PbSnO3 [P4mm] was studied in rev-vdW-DF2, where its lowest optical phonon at the zone centre (negative if imaginary) equals -59.88 cm⁻¹. ordered Ba0.5Sr0.5O [R-3m] (+1.5% shear strain between [0001] and [11-20]) was studied in LDA (remark: without LO-TO splitting), where its highest zone-center phonon frequency equals 415 cm-1. A sheet of W2MoS6 was studied in HSE03, where its ionization energy equals 6.07 eV. Within PBE, GaAl2NSb2 [Imm2] is found to have a computed band gap of 0.00 eV. Within MACE-MPA-0 (machine-learned potential), Ag3Na3K2Se4 [Cm] is found to have a formation energy of -0.76 eV/atom. Ta2S5 [Pmm2] was studied in PBE, where its density of states within about 0.4 eV of the Fermi level equals 0.314 states/eV per atom. SnAgNi2 [Fm-3m] was studied in PBE, where its volume equals 14.8 Å³/atom. Within PBEsol, Al2InSb2As [Imm2] is found to have a lattice constant a of 4.349 Å, a lattice constant b of 12.95 Å, a lattice constant c of 6.124 Å, a density of 4.693 g/cm³ and a mean distance to the nearest neighbour of 2.560 Å. ordered ZnSe0.5Te0.5 [R3m] (-1.2% biaxial strain in the (0001) plane) was studied in PBEsol, where its volume equals 24.7 Å³/atom. ordered W0.5Mo0.5Se2 [Pmmn] (+1% uniaxial strain along [010]) was studied in GFN1-xTB (tight binding), where its computed band gap equals 1.31 eV. In the lab, W0.5Mo0.5Se2 (monolayer, P63/mmc) shows an optical gap of 1.65 eV (monolayer, 12 K, photoluminescence). Within PW91, Nd2AlGaO6 [R-3] (+3% biaxial strain in the (0001) plane, other dimensions held) is found to have a density of states within about 0.2 eV of the Fermi level of 3.200 states/eV per atom, a spin polarisation near the Fermi level of 100 % and a largest spin moment on one atom of 3.010 μB. Within AM05, MgCN2 [R-3m] is found to have a computed smallest direct gap of 4.649 eV.